Simulation summary

- Cs2LiInCl6 [Fm-3m, no. 225]: PBEsol theoretical band gap 2.9 eV
- Hg2Cd3S3Te2 [R3m, no. 160]: HSE06 theoretical band gap 0.0 eV
- YbAu2 [Fd-3m, no. 227]: PBEsol (remark: 4f levels left out) theoretical band gap 0.0 eV
- C5H14ClN3 [P21/c], at 4 GPa: DSH theoretical band gap 7.8 eV
- LaIrSi [P213]: AM05 theoretical band gap 0.0 eV [observed: band gap 0 eV (LaIrSi (ZrOS) type, a metal, no gap)]
- Pb2CdS2Se [Immm, no. 71]: HSE06 theoretical band gap 1.0 eV
- Ba2Pt4GeSb3 [P-4m2], +1.6% biaxial strain in the (110) plane: r2SCAN theoretical band gap 0.0 eV
- Sn3Ga [Pm-3m], on the lattice of Cu3Ga: HISS theoretical band gap 0.0 eV
- Ta5VCr2 [I4/mmm, no. 139]: HSEsol theoretical band gap 0.0 eV
- double perovskite Ba2GdSbO6: DD-r2SCANH theoretical band gap 6.5 eV [observed: band gap 4.46 eV (UV-Vis reflectance)]
- RuAgF6 [R-3, no. 148], -1.2% uniaxial strain along [0001]: PBEsol+DMFT theoretical band gap 1.1 eV
- B2 strontium monoselenide: HSE06 theoretical band gap 2.2 eV [observed: SrSe (NaCl type, Fm-3m): band gap 3.81 eV (single crystal, 2 K, indirect, X conduction band to Γ valence band)]